{"formula": "C15 TaV2", "sg": "Fd-3m", "xc": "GGA-PBE", "cell length a [Å]": 7.142, "measured": "a = 7.16 Å (diffraction)"}
{"formula": "Br3Zr", "sg": "P63/mcm", "case": "V_Br^{0}, in the zirconium-rich limit, using a cell of 24 atoms", "xc": "SevenNet-l3i5 (machine-learned potential)", "remark": "doubtful: it includes the strain energy of another functional's geometry", "E_form [eV]": 1.00}